Formula	Symmetry	System	Functional	Remark	Result	observed
CoMnZrGe	#216	+3% biaxial (001) strain at constant perpendicular cell length	SevenNet-0 (machine-learned potential)	without LO-TO splitting	maximum zone-center phonon frequency (no LO-TO splitting) 195 1/cm	-
GaIn$_3$P$_3$As	#6	6 GPa	GGA-PBEsol	-	min. optical phonon freq. at Γ (imag. as negative) 42.64 1/cm	-
SnZn$_2$SiN$_4$	#82	-	GGA-PBEsol	-	average volume per atom 11.7 Å^3/atom	-
NbP$_2$	#12	-	r²SCAN	-	min. optical phonon freq. at Γ (imag. as negative) 173.7 1/cm	-
InSb$_3$STe$_5$	#8	-	r2SCAN+D3(BJ)	doubtful	hole effective mass m$_h$* harmonically averaged over directions 0.366 mₑ	-
Ga$_3$InAs$_2$N$_2$	#6	-	r2SCAN+D4	-	near-Fermi-level density of states (DOS, window half-width ≈ 0.4 eV) 0.075 states/eV per atom	-
Pt$_8$NbTa	#83	-	HSE	-	bulk modulus B 275 GPa	-
HfTiVSi6	Cm	-	PET-OMAD-S (machine-learned potential)	doubtful: it relaxed to a cell whose proportions differ from the given one's by over 8%	Voigt–Reuss–Hill shear modulus 42.83 GPa; E$_{Hill}$ 116.6 GPa; ν$_H$ 0.361; longitudinal acoustic velocity (polycrystalline average) 5.840 km/s; isotropic aggregate V$_S$ 2.720 km/s; Debye temperature Θ$_D$ from the average sound velocity 376.5 K	-
Ti2AgAl3	Cmmm	+1.5% biaxial strain in the (010) plane	PET-OMat-S (machine-learned potential)	-	min. optical phonon freq. at Γ (imag. as negative) 87.62 1/cm	-
TiGaSi	Cmcm	-	HSE12	-	near-Fermi-level density of states (DOS, window half-width ≈ 0.2 eV) 0.294 states/eV per atom	-
RuFeMn$_2$	#25	4 GPa	WC	-	near-Fermi-level density of states (DOS, window half-width ≈ 0.2 eV) 1.124 states/eV per atom; mean Fermi velocity ⟨v$_F$⟩ 3.302 10⁵ m/s	-
ZnCaSi	#129	-	r²SCAN	-	ρ$_{calc}$ 3.628 g/cm³; avg. NN distance r$_{NN}$ 2.744 Å; cell parameter a 4.203 Å; lattice constant c 6.921 Å; Zn-site bond length averaged over the 12 nearest neighbours 2.878 Å	-
In$_2$Pd$_3$	#139	at the lattice parameters of Pd$_3$Al$_2$	PET-OMat-S (machine-learned potential)	-	min. optical phonon freq. at Γ (imag. as negative) 123.6 1/cm	-
TaYO$_4$	#141	-	GGA-PBEsol	-	bulk modulus B 138 GPa	-
RbBrF6	R-3m	-	PET-MAD-S 1.6 (machine-learned potential)	-	formation energy -1.62 eV/atom	-
GaSrSb	#156	-	r²SCAN	-	hole effective mass m$_h$* harmonically averaged over directions 0.262 mₑ	-
AlPt$_2$Y	#194	-	PET-OMat-S (machine-learned potential)	-	formation energy -1.19 eV/atom	-
Al$_3$B$_3$As$_4$Sb$_2$	#156	under biaxial strain of +0.75% in the (0001) plane	GGA-PBEsol	-	min. optical phonon freq. at Γ (imag. as negative) 39.01 1/cm	-
Na2ZnPbSeS3	Cm	-	MS-B86bl	doubtful: it includes the strain energy of another functional's geometry	formation energy -0.62 eV/atom	-
HfO$_2$	#61	-	GGA-PBEsol	without LO-TO splitting	maximum zone-center phonon frequency (no LO-TO splitting) 784 1/cm	HfO2 (monoclinic, P21/c): highest zone-centre phonon = 774 cm⁻¹ (highest Raman-active mode, Raman spectroscopy)
Sn$_2$SeS$_3$	#166	under biaxial strain of +1.2% in the (0001) plane	r²SCAN	doubtful	static k value 13.5	-
InY$_3$S	#221	-	optB86b-vdW	-	formation energy -1.00 eV/atom	-
NiSbTe	#156	-	BEEF-vdW	-	calculated VBM–CBM gap 0.00 eV	-
SnMn$_2$Sr$_2$Ge	#74	-	GGA-PBEsol	not the ground state	near-Fermi-level density of states (DOS, window half-width ≈ 0.4 eV) 0.838 states/eV per atom; DOS spin polarization near E$_F$ -18.63 %; Voigt–Reuss–Hill shear modulus 23.67 GPa; E$_{Hill}$ 59.46 GPa; highest phonon frequency at q = 0 for the cell used in the calculation 219.1 1/cm; maximum spin magnetic moment on a single atom 3.390 Bohr magnetons	-
cubic FeCaO$_3$	-	at the lattice parameters of SrFeO$_3$	rSCAN	-	calculated VBM–CBM gap 0.00 eV	-
Cs2AgBiBr6	Fm-3m	at 4 GPa	HSE	-	calculated VBM–CBM gap 1.93 eV	Cs2AgBiBr6 (double perovskite, Fm-3m) at ambient pressure: band gap = 2.19 eV
ordered Ga₀.₅Al₀.₂₅In₀.₂₅As₀.₇₅Sb₀.₂₅	Cm	+1% equibiaxial strain in (100)	HSEsol+SOC	-	average volume per atom 25.4 Å^3/atom	-
Cu$_2$BeGeTe$_4$	#121	-	PET-OMAD-S (machine-learned potential)	-	Voigt–Reuss–Hill shear modulus 24.81 GPa; E$_{Hill}$ 64.91 GPa; elastic modulus C$_{11}$ 78.09 GPa; elastic modulus C$_{12}$ 44.75 GPa; elastic modulus C$_{13}$ 45.92 GPa; elastic modulus C$_{33}$ 78.04 GPa	-
In$_2$AuAg	#123	10 GPa	DFT-LDA	-	calculated VBM–CBM gap 0.00 eV	-
AgAuSb$_4$	#10	-	r²SCAN	-	near-Fermi-level density of states (DOS, window half-width ≈ 0.2 eV) 0.445 states/eV per atom	-
AlB2-type CaSi$_2$	-	-	r2SCAN+SOC	-	average volume per atom 20.3 Å^3/atom	CaSi2 (P-3m1): volume = 22.25 Å³/atom (diffraction)
WGa2	Cmcm	-	LAK	-	near-Fermi-level density of states (DOS, window half-width ≈ 0.2 eV) 0.222 states/eV per atom	-